First-principles data

At the r²SCAN level, GeV<sub>2</sub>S<sub>4</sub> (Fd-3m, #227) shows a shear modulus of elasticity of 39 GPa and a modulus of elasticity of 102 GPa.
At the r²SCAN+U level, RuFe<sub>2</sub>O<sub>6</sub> (P4<sub>2</sub>/mnm, #136) shows a shear modulus of elasticity of 79 GPa and a modulus of elasticity of 209 GPa.
At the r²SCAN+U level, low-temperature trivanadium pentoxide shows a shear modulus of elasticity of 94 GPa and a modulus of elasticity of 245 GPa.
According to r²SCAN+U, Zr<sub>5</sub>Mn<sub>2</sub>O<sub>12</sub> (P-1, #2) has a shear modulus of elasticity of 67 GPa and a modulus of elasticity of 178 GPa.
According to r²SCAN+D4, La3PtBi2Sb (R3m) has a shear modulus of elasticity of 31 GPa and a modulus of elasticity of 80 GPa.
At the r²SCAN level, GaInMgO<sub>4</sub> (R3m, #160) shows a shear modulus of elasticity of 67 GPa and a modulus of elasticity of 177 GPa.
At the r²SCAN+U level, MnZnGeO<sub>4</sub> (Pnma, #62) shows a shear modulus of elasticity of 48 GPa and a modulus of elasticity of 127 GPa.
At the r²SCAN+rVV10 level, Cr<sub>2</sub>CdTe<sub>4</sub> (Fd-3m, #227) shows a shear modulus of elasticity of 23 GPa and a modulus of elasticity of 60 GPa.
At the r²SCAN+U level, MgFeHfVO6 (R3) shows a shear modulus of elasticity of 86 GPa and a modulus of elasticity of 226 GPa.
According to r²SCAN, TiHf<sub>2</sub>ScGe<sub>2</sub> (P-4m2, #115) has a shear modulus of elasticity of 77 GPa and a modulus of elasticity of 191 GPa.
At the r²SCAN level, Mn<sub>2</sub>NbTi (Fm-3m, #225) shows a shear modulus of elasticity of 77 GPa and a modulus of elasticity of 204 GPa.
According to r²SCAN+U, MnF<sub>3</sub> (manganic fluoride) (I4<sub>1</sub>/a, #88) has a shear modulus of elasticity of 27 GPa and a modulus of elasticity of 68 GPa.
According to r²SCAN, Ti3Mn4Sb (Im-3m) has a shear modulus of elasticity of 28 GPa and a modulus of elasticity of 71 GPa.
At the r²SCAN+U level, VTaO<sub>4</sub> (I4<sub>1</sub>md, #109) shows a shear modulus of elasticity of 105 GPa and a modulus of elasticity of 274 GPa.
According to r²SCAN, Mo6OsSi (Pm-3) has a shear modulus of elasticity of 119 GPa and a modulus of elasticity of 313 GPa.
According to r²SCAN+U, BeMn2F6 (Pnma) has a shear modulus of elasticity of 31 GPa and a modulus of elasticity of 83 GPa.
At the r²SCAN+U level, CuO (copper monoxide) (Pbam, #55) shows a shear modulus of elasticity of 29 GPa and a modulus of elasticity of 83 GPa. In experiments on CuO (C2/c), the shear modulus is 47 GPa (polycrystal, measured elastic data extrapolated to full density) and the Young's modulus is 125 GPa (polycrystal, measured elastic data extrapolated to full density).
According to r²SCAN+U, Rh<sub>2</sub>FeCuO<sub>5</sub> (P6<sub>3</sub>/mmc, #194) has a shear modulus of elasticity of 58 GPa and a modulus of elasticity of 158 GPa.
At the r²SCAN level, La<sub>2</sub>Y<sub>2</sub>MnFe<sub>3</sub>O<sub>12</sub> (P2<sub>1</sub>/c, No. 14) shows a shear modulus of elasticity of 67 GPa and a modulus of elasticity of 177 GPa.
According to r²SCAN+U, OsTi<sub>2</sub>O<sub>6</sub> (P2<sub>1</sub>/c, #14) has a shear modulus of elasticity of 95 GPa and a modulus of elasticity of 253 GPa.
At the r²SCAN level, W<sub>2</sub>Si (I4/mcm, #140) shows a shear modulus of elasticity of 145 GPa and a modulus of elasticity of 375 GPa.
At the r²SCAN level, ErMn2 (P63/mmc) shows a shear modulus of elasticity of 45 GPa and a modulus of elasticity of 107 GPa.
According to r²SCAN, MnIr2 (P-3m1) has a shear modulus of elasticity of 163 GPa and a modulus of elasticity of 407 GPa.
At the r²SCAN level, Co<sub>4</sub>Fe<sub>3</sub>Lu<sub>2</sub>B<sub>3</sub> (P6/mmm, #191) shows a shear modulus of elasticity of 106 GPa and a modulus of elasticity of 269 GPa.